pavonite (AgBi3S5): calculated and measured properties

Band gap. Calculations give 0.60 eV with HSE06 with spin-orbit coupling, 0.61 eV with SCAN+rVV10, 0.69 eV with r2SCAN+rVV10, 0.28 eV with DFT (LDA), 0.49 eV with AM05, 0.48 eV with DFT-PBE, 1.17 eV with r2SCANh, 0.73 eV with r2SCAN+D4, 0.95 eV with LAK, 1.11 eV with hybrid DFT (HSE06), 0.74 eV with DFT (r2SCAN) and 0.35 eV with DFT-PBEsol. Measurements give 0.6 eV (polycrystal, 295 K, diffuse reflectance absorption edge).

Volume. Calculations give 24.55 Å³/atom with r2SCAN+D4, 25.03 Å³/atom with DFT (r2SCAN), 23.23 Å³/atom with DFT (LDA), 23.96 Å³/atom with DFT-PBEsol, 25.16 Å³/atom with hybrid DFT (HSE06), 25.66 Å³/atom with DFT-PBE, 24.43 Å³/atom with r2SCAN+rVV10 and 25.18 Å³/atom with PET-MAD-S 1.6 (machine-learned potential). Experiment gives 24.56 Å³/atom (293 K, diffraction) and 24.46 Å³/atom (diffraction).

Formation energy. Calculations give -0.403 eV/atom with r2SCAN+D4, -0.4 eV/atom with r2SCAN+rVV10, -0.342 eV/atom with DFT-PBEsol, -0.32 eV/atom with DFT-PBE, -0.326 eV/atom with hybrid DFT (HSE06), -0.383 eV/atom with DFT (r2SCAN) and -0.347 eV/atom with DFT (LDA). In the lab it is -323.4 kJ/mol, or -0.3724 eV/atom (formation enthalpy, 298 K, EMF).

Density. Calculations give 6.89 g/cm³ with DFT-PBEsol, 6.57 g/cm³ with hybrid DFT (HSE06), 6.73 g/cm³ with r2SCAN+D4, 6.6 g/cm³ with DFT (r2SCAN), 7.11 g/cm³ with DFT (LDA), 6.76 g/cm³ with r2SCAN+rVV10 and 6.44 g/cm³ with DFT-PBE. Measurements give 6.79 g/cm³ (pavonite, X-ray density from cell), 6.72 g/cm³ (calculated from measured unit cell, X-ray density) and 6.8 g/cm³ (pavonite, synthetic).